Experiment gives CsSc(SeO3)2 (Pnma) an optical gap of 5.2 eV (298 K, UV-vis diffuse reflectance). r²SCANh gives CsSc(SeO3)2 [Pnma] a calculated least direct gap of 5.67 eV. HSE06 with spin-orbit coupling gives orthorhombic NaB15 [Imma] (on the r2SCAN structure) a calculated least direct gap of 0.46 eV. HLE17 gives tetragonal copper zinc tin sulphide (Cu2ZnSnS4) [I-4] (on the r2SCAN structure) a calculated least direct gap of 0.65 eV. G₀W₀@r²SCAN gives rhombohedral perovskite cesium tribromogermanate (on the r2SCAN+rVV10 structure) a calculated least direct gap of 2.20 eV. When Na2Ti3O7 (P21/m) is measured, the optical gap is 3.7 eV (pristine, undoped, UV-vis diffuse reflectance). PBE+D3 gives monoclinic disodium trititanate (Na2Ti3O7) [P21/m] a calculated least direct gap of 3.16 eV. HSE06 with spin-orbit coupling gives monoclinic NaBa2Cu3S5 [C2/m] (on the r2SCAN structure) a calculated least direct gap of 2.05 eV. r²SCANh gives γ'-Bi2MoO6 a calculated least direct gap of 3.72 eV. r²SCANh gives cubic CaZrO3 [Pm-3m] a calculated least direct gap of 5.13 eV. Experimentally, RbCuZrSe3 (Cmcm) has a band gap of 0.95 eV (diffuse reflectance). vdW-DF3-opt2 gives orthorhombic RbCuZrSe3 [Cmcm] a calculated least direct gap of 0.24 eV. Experiment gives KCu3S2 (C2/m) a band gap of 1.46 eV (powder, UV-vis absorption). HSE06 with spin-orbit coupling predicts that monoclinic KCu3S2 [C2/m] (on the r2SCAN structure) has a calculated least direct gap of 1.62 eV. When Bi4GeTe7 (P-3m1) is measured, the band gap is 0.22 eV (0 K). DD-r²SCANH gives trigonal Bi4GeTe7 [P-3m1] (on the r2SCAN+rVV10 structure) a calculated least direct gap of 0.92 eV. In experiments on CuGeO3 (dehydrated dioptase type, R-3), the band gap is 3.47 eV (powder, 300 K, UV-VIS reflectance). DFT (LDA) gives orthorhombic copper metagermanate [Pmma] a calculated least direct gap of 0.71 eV. As measured, CsGdHgSe3 (Cmcm) has a band gap of 2.53 eV (orthorhombic, single crystal, (001) face). r²SCANh predicts that orthorhombic CsGdHgSe3 [Cmcm] (on the r2SCAN+rVV10 structure) has a calculated least direct gap of 2.41 eV. As measured, Y2O3 (Ia-3) has an optical gap of 5.71 eV (cubic bixbyite, powder, diffuse reflectance). DFT-HSE06 predicts that cubic Y2O3 [Ia-3] has a calculated least direct gap of 5.72 eV. When LiBr (Fm-3m) is measured, the optical gap is 7.2 eV (lowest absorption peak). HSE06 with spin-orbit coupling gives B1 lithium bromide (on the r2SCAN structure) a calculated least direct gap of 6.02 eV. LC-ωPBE gives FeO [Fm-3m] (on the r2SCAN+U structure) a calculated least direct gap of 8.56 eV. B3LYP predicts that rock-salt chromium(III) nitride [Fm-3m] (on the r2SCAN structure) has a calculated least direct gap of 2.13 eV. B3LYP gives monoclinic boron trisulfide (remark: it relaxed far from the starting structure) a calculated least direct gap of 4.12 eV. mTASK predicts that Li2O [Fm-3m] (on the r2SCAN structure) has a calculated least direct gap of 8.39 eV. LC-ωPBE gives trigonal palladium thiophosphate (Pd3P2S8) [P-3m1] (on the r2SCAN+rVV10 structure) a calculated least direct gap of 7.82 eV. DFT-PBE gives monoclinic CaCuP2O7 [P21/c] a calculated least direct gap of 0.89 eV. When Cu3NbSe4 (P-43m) is measured, the smallest direct gap is 2.45 eV (powder, optical absorption). PBEsol-1/2 gives sulvanite-type copper niobium selenide (on the r2SCAN structure) a calculated least direct gap of 2.50 eV. r²SCANh predicts that rhombohedral diantimony tritelluride (on the r2SCAN+rVV10 structure) has a calculated least direct gap of 0.57 eV. HSE06+D3 gives rock-salt europium monotelluride a calculated least direct gap of 1.17 eV. r²SCAN0 predicts that wolframite indium orthotantalate [P2/c] has a calculated least direct gap of 6.78 eV. In the lab, Cs2MgGe3Se8 (P212121) shows a band gap of 2.04 eV (orthorhombic). revPBE gives orthorhombic Cs2MgGe3Se8 [P212121] (remark: it relaxed far from the starting structure) a calculated least direct gap of 1.65 eV. As measured, ZnSnP2 (I-42d) has a band gap of 1.45 eV (chalcopyrite, 300 K, direct, undoped). SCAN gives chalcopyrite zinc tin diphosphide [I-42d] a calculated least direct gap of 1.16 eV. Experiment gives LiCuVO4 (Imma) an optical gap of 2.15 eV (single crystal, along b, ellipsometry on cooling). r²SCANh gives orthorhombic lithium copper vanadate a calculated least direct gap of 2.61 eV. DFT-r2SCAN predicts that Zn2PN3 [Cmc21] has a calculated least direct gap of 3.82 eV. As measured, Tl3AsS4 (Pnma) has a band gap of 1.8 eV. HSE06+D3 predicts that fangite (Tl3AsS4) has a calculated least direct gap of 2.15 eV. PBE0 predicts that fluorapatite (pentacalcium fluoride triphosphate) has a calculated least direct gap of 8.23 eV. When InP (F-43m) is measured, the band gap is 1.3 eV (300 K). G₀W₀@r²SCAN gives zinc-blende indium monophosphide (on the r2SCAN+rVV10 structure) a calculated least direct gap of 1.50 eV.